When 1T-hafnium disulfide [P-3m1, trigonal] is calculated with GW (G0W0@LDA), the theoretical minimum direct band gap is 2.800 eV.
When beta-InSe [P63/mmc] (+1.6% biaxial strain in the (0001) plane, other dimensions held) is calculated with HSE06@PBE, the theoretical minimum direct band gap is 0.725 eV. Measurements on unstrained InSe (P63/mmc) find a band gap of 1.28 eV.
We ran HSE06@PBE on Al2GaInN4 [Pmm2, orthorhombic] and found that its theoretical minimum direct band gap is 1.842 eV.
We ran HSE06@PBE on Pb2OF2 [Cmmm] and found that its theoretical minimum direct band gap is 2.566 eV.
When defect chalcopyrite mercury gallium selenide ((110)-plane biaxial strain: -2%) is calculated with HSE06@PBE, the theoretical minimum direct band gap is 1.715 eV. When unstrained HgGa2Se4 (thiogallate, I-4) is measured, the smallest direct gap is 1.95 eV (300 K, optical).
We ran DFT (PBEsol) on ordered Sn0.5Ge0.5O2 [Cmmm, orthorhombic] ((010)-plane biaxial strain: +1.5%) (remark: doubtful: the result may owe much to the strain of another method's geometry) and found that its theoretical minimum direct band gap is 0.216 eV.
We ran PBE0@PBE on ordered Ge0.25Si0.75O2 [C2/m, monoclinic] and found that its theoretical minimum direct band gap is 6.307 eV.
We ran HSE06@PBE on CsKGe2Cl6 [P4/mmm] and found that its theoretical minimum direct band gap is 1.069 eV.
We ran r2SCANh on CO6Si2 [C222, orthorhombic] and found that its theoretical minimum direct band gap is 7.678 eV.
We ran DFT (PBE) on LiBr (lithium bromide) [P63/mmc, hexagonal] and found that its theoretical minimum direct band gap is 4.900 eV. In experiments on LiBr (rock salt, Fm-3m), the band gap is 7.6 eV (mostly low-temperature values).
We ran DFT (r2SCAN) on MgPbSeTe [P3m1, trigonal] and found that its theoretical minimum direct band gap is 2.075 eV.
When SnO2 (tin dioxide) [P63/mmc, hexagonal] is calculated with r2SCANh, the theoretical minimum direct band gap is 3.325 eV. In experiments on SnO2 (rutile, P42/mnm), the band gap is 3.7 eV.
When orthorhombic zinc germanium nitride ((010)-plane biaxial strain: +2.4%) is calculated with HSE06@PBE, the theoretical minimum direct band gap is 2.646 eV. Experimentally, unstrained ZnGeN2 (Pna21) has a band gap of 3.3 eV (approximate value).
We ran DFT-LDA on a sheet of WTeSe (+2.25% biaxial strain in its plane) and found that its theoretical minimum direct band gap is 1.188 eV.
When Na2Cd3Se4 [P-43m] is calculated with HSE06@PBE, the theoretical minimum direct band gap is 1.777 eV.
When MgLa2WO6 [R-3] (+1.2% biaxial strain in the (11-20) plane) is calculated with DFT (r2SCAN), the theoretical minimum direct band gap is 0.374 eV.